| compound | symmetry | system | method | remark | V/N [Å³/atom] | experimental value |
|---|---|---|---|---|---|---|
| hexagonal cadmium telluride | - | (0001) plane strained biaxially by +0.5% | SevenNet-0 (machine-learned potential) | - | 36.6 | unstrained CdTe (F-43m): volume 34.01 Å³/atom (diffraction) |
| AlGa₂ScO₆ | R3, rhombohedral | (0001) plane strained biaxially by -2.25% | DFT (LDA) | - | 9.4 | - |
| Ga4PN3 | P-43m | - | PBE+D3(BJ) | - | 13.5 | - |
| SnCdTe₂ | P4mm, tetragonal | - | optB88-vdW | - | 33.3 | - |
| wurtzite GaAs | P63mc | +1.5% biaxial strain in the (0001) plane | Tersoff (force field) | - | 23.0 | unstrained GaAs (F-43m): volume 22.59 Å³/atom (diffraction) |
| ordered Hf₁.₅Zr₀.₅N | Amm2, orthorhombic | pressure: 15 GPa | DFT-r2SCAN | - | 14.5 | - |
| Ag₃PSe₃ | R3c, rhombohedral | - | PET-OMat-S+D3(BJ) (machine-learned potential) | doubtful: it relaxed to a cell whose proportions differ from the given one's by over 8% | 21.8 | - |
| β-cristobalite silica | I-42d, tetragonal | - | BKS (force field) | doubtful | 16.9 | SiO2 (P3221): volume 12.56 Å³/atom (diffraction) |
| Ni₃Pd₃CoMn | P-4m2, tetragonal | (001) plane strained biaxially by -1% | DFT-r2SCAN | - | 12.7 | - |
| ordered MgTe₀.₅Se₀.₅ | P-6m2, hexagonal | - | DFT-PBEsol | - | 23.0 | - |
| ordered Sb₂Se₀.₅Te₂.₅ | Cm, monoclinic | pressure: 4 GPa | r2SCAN+rVV10 | - | 28.7 | - |
| Nb3Sb | Pm-3n | +1% biaxial strain in the (111) plane | PET-OMat-S (machine-learned potential) | - | 19.0 | unstrained Nb3Sb (Pm-3n): volume 18.19 Å³/atom (diffraction) |
| ordered Hf₀.₇₅Zr₀.₂₅O₂ | Immm, orthorhombic | - | DFT-PBE | - | 12.8 | - |
| ordered AlP₀.₃₇₅As₀.₆₂₅ | R3m, rhombohedral | - | DFT-PBEsol | - | 22.0 | - |
| Hf4Mn4P7 | I4/mmm | - | DFT-PBE | - | 13.6 | - |
| wurtzite SiGe | P63mc | - | SevenNet-l3i5 (machine-learned potential) | - | 21.9 | - |